Computed values

* InLiO₂ (R3̄m), (112̄0) surface plane, 9.5 Å thick film: DFT-r2SCAN ionisation energy 5.67 eV
* chalcopyrite CuInSe2 (I-42d), (110) surface, 4.1 Å film: DFT-HSE06 ionisation energy 5.84 eV; vs experiment: CuInSe2 (I-42d): ionisation energy 5.65 eV (single crystal, (011) face, photoelectron spectroscopy)
* WSeTe (P63mc), sheet, 2 layers: DFT (LDA) (remark: doubtful) ionisation energy 4.15 eV
* ordered Sn₀.₂₅Si₀.₇₅ (P3m1), (112̄0) surface plane, d_slab = 6.0 Å, hydrogen termination: DFT-PBEsol ionisation energy 5.11 eV
* Al6As4SbP (Cm), (010) surface, 18.4 Å film: DFT-r2SCAN ionisation energy 5.45 eV
* Al3PAsSb (Cm), (010) surface, 4.1 Å film: DFT-r2SCAN ionisation energy 5.80 eV
* HfLi₂N₂ (P3̄m1), (101̄1) surface plane, 10.0 Å thick film: DFT-r2SCAN ionisation energy 3.51 eV
* ordered In₀.₇₅Al₀.₂₅P (P3m1), (112̄0) surface plane, 6.1 Å thick film: HSE06@PBE ionisation energy 5.97 eV
* r-BN (R3m), sheet, 2 layers: DFT (LDA) (remark: doubtful) ionisation energy 6.14 eV
* CuPt-type In₀.₅Ga₀.₅As, (112̄0) surface plane, 4.2 Å thick film: DFT-HSE06 ionisation energy 5.57 eV
* CdZnTe2 (R3m), (11-20) surface, 8.9 Å film: RPBE ionisation energy 5.15 eV
* GeSiAs₂O (Cc), (010) surface plane, 6.3 Å thick film: AM05 ionisation energy 4.98 eV